Computed values

| compound | symmetry | case | theory | volume [Å³/atom] | measured |
|---|---|---|---|---|---|
| TlSe-type TlInTe2 | - | - | DFT-PBEsol | 29 | volume = 32.28 Å³/atom (diffraction) |
| Pt2Al3 | P-3m1 | - | DFT-PBEsol | 16 | - |
| zinc-blende InP | - | -3% equibiaxial strain in (001) | DFT-PBE | 26 | unstrained InP (F-43m): volume = 25.03 Å³/atom (diffraction) |
| MnNi | Amm2, #38 | under 15 GPa | SevenNet-l3i5 (machine-learned potential) | 10 | MnNi (P4/mmm) at ambient pressure: volume = 11.89 Å³/atom (diffraction) |
| Ni3IrSi4 | Pm, #6 | +1.5% equibiaxial strain in (010) | DFT-PBEsol | 13 | - |
| CoNbB | P-62m, #189 | - | DFT-PBEsol | 11 | - |
| cubic perovskite TaKO3 | - | - | DFT-PBEsol | 13 | volume = 12.69 Å³/atom (298 K, diffraction) |
| W3Fe | R-3m | - | DFT-PBEsol | 15 | - |